L12 La3In: calculated and measured properties

### Volume
| source | value | notes |
|---|---|---|
| GGA-PBEsol | 30.61 Å³/atom | calculated |
| PET-OMat-S (machine-learned potential) | 32.65 Å³/atom | calculated |
| PBE+D3(BJ) | 30.99 Å³/atom | calculated |
| measured | 32.88 Å³/atom | diffraction |

### Lattice constant a
| source | value | notes |
|---|---|---|
| GGA-PBEsol | 4.964 Å | calculated |
| measured | 5.075 Å | ordered Cu3Au type |
| measured | 5.07 Å | L1_2 |

### Band gap
| source | value | notes |
|---|---|---|
| PBE+D3(BJ) | 0.00 eV | calculated |
| GGA-PBEsol | 0.00 eV | calculated |
| measured | 0 eV | a metal, no gap |